Computed values

GGA-PBEsol gives Sc2Se3 (R-3) (remark: without LO-TO splitting) a highest Γ-point phonon frequency of 312 cm-1.

r²SCAN gives trigonal Al₅ScN₆ (P3m1, trigonal) (+3% (0001) biaxial strain) (remark: without LO-TO splitting) a highest Γ-point phonon frequency of 836 cm-1.

GGA-PBEsol gives Na2MgZnAs2 (P-4m2) (remark: without LO-TO splitting) a highest Γ-point phonon frequency of 305 cm-1.

rVV10 predicts that trigonal Sn₂As₂STe₄ (P-3m1, trigonal) (remark: without LO-TO splitting) has a highest Γ-point phonon frequency of 192 cm-1.

PET-MAD-S 1.6 (machine-learned potential) predicts that trigonal La₂Cs₂SSe₃ (P3m1, trigonal) (remark: without LO-TO splitting) has a highest Γ-point phonon frequency of 237 cm-1.

Tersoff (force field) gives B4 ZnO ((10-10) biaxial strain, ε_∥ = -3%, ε_⊥ = 0) (remark: without LO-TO splitting) a highest Γ-point phonon frequency of 756 cm-1. In the lab, unstrained ZnO (P63mc) shows a highest zone-centre phonon of 551.7 cm⁻¹ (single crystal, 10 K, inelastic neutron scattering).

GGA-PBEsol gives Nb2ZnC (P63/mmc) (remark: without LO-TO splitting) a highest Γ-point phonon frequency of 670 cm-1.

DFT-LDA gives orthorhombic ZrGe (Cmcm, orthorhombic) (remark: without LO-TO splitting) a highest Γ-point phonon frequency of 259 cm-1.